Computed values

Calculations on Gd3RbK2S6 [#12] with r2SCAN yield a magnetic moment per atom of 1.8 μB/atom.
With AM05, we obtain for MnFeB2 [#38] a magnetic moment per atom of 0.7 μB/atom. In the lab, MnFeB2 (alloy, Pnma) shows a saturation moment per atom of 0.6816 μB (magnetometry).
With HSE12s, we obtain for Mg2LaGdSc4Pt4 [C2/m] a magnetic moment per atom of 0.6 μB/atom.
Calculations on NiAu [P4/nmm] with r2SCAN+rVV10 yield a magnetic moment per atom of 0.3 μB/atom.
Calculations on Na2MoBr6 [#148] (uniaxial [11-20] strain of -1.5%) with r2SCAN+rVV10 yield a magnetic moment per atom of 0.2 μB/atom.
With PBEsol, we obtain for CrRu [Pm-3m] a magnetic moment per atom of 0.9 μB/atom.
Calculations on MnCo2Al [#225] with vdW-DF2 yield a magnetic moment per atom of 1.0 μB/atom. Experimentally, it has a net moment of 1 μB/atom (at 4.2 K, by magnetometry, on a polycrystal).
Calculations on alpha-O [#12] with r2SCAN+D3(BJ)+SOC yield a magnetic moment per atom of 1.0 μB/atom.
Calculations on Ti3AuRh2 [#123] with PBEsol+SOC yield a magnetic moment per atom of 0.1 μB/atom.
Calculations on Mn3Si [#223] (with the lattice vectors of Mo3Si) with HISS yield a magnetic moment per atom of 3.0 μB/atom.
With LAK, we obtain for Heusler FeCo2Ge [#225] a magnetic moment per atom of 1.5 μB/atom. Experimentally, it has a net moment of 1.44 μB/atom.
With LDA, we obtain for VNb [Fd-3m] (on the lattice of TaNb) (remark: doubtful) a magnetic moment per atom of 0.0 μB/atom.
With PBEsol, we obtain for Fe8Ga2AlZn [#2] a magnetic moment per atom of 1.5 μB/atom.
Calculations on ScPtCoIn [F-43m] with PBEsol yield a magnetic moment per atom of 0.3 μB/atom.
With PBEsol, we obtain for MoMnIrNi [#47] (remark: doubtful) a magnetic moment per atom of 0.4 μB/atom.
With PBEsol+SOC, we obtain for CaCoMnGe2 [I-4m2] a magnetic moment per atom of 0.5 μB/atom.